r2SCAN gives Ba$_2$Cu$_2$O$_{13}$P$_2$Te$_2$ [C2/c, #15] a gap slope with pressure of -0.2 meV/GPa, a theoretical gap slope with log volume of 0.01 eV, a theoretical least direct gap slope with log volume of -1.17 eV, a log moment slope with log volume of 0.07 and a hydrostatic bulk modulus of 53.9 GPa.
r2SCAN+rVV10 predicts that FeIn$_2$Te$_4$ [I$\bar{4}$, #82] has a gap slope with pressure of -25.6 meV/GPa, a theoretical gap slope with log volume of 0.76 eV, a theoretical least direct gap slope with log volume of 0.52 eV, a log moment slope with log volume of 0.12 and a hydrostatic bulk modulus of 29.6 GPa.
r2SCAN gives Ga$_2$Se$_6$Zn$_3$ [R3, #146] a gap slope with pressure of 48.9 meV/GPa, a theoretical gap slope with log volume of -2.25 eV, a theoretical least direct gap slope with log volume of -2.29 eV and a hydrostatic bulk modulus of 46.0 GPa.
r2SCAN+U predicts that orthorhombic perovskite F$_3$KMn [Pnma, #62] has a gap slope with pressure of 5.7 meV/GPa, a theoretical gap slope with log volume of -0.37 eV, a theoretical least direct gap slope with log volume of -0.64 eV, a log moment slope with log volume of 0.06 and a hydrostatic bulk modulus of 65.4 GPa. Experimentally, F3KMn (Pm-3m) has a bulk modulus of 64.9 GPa (adiabatic).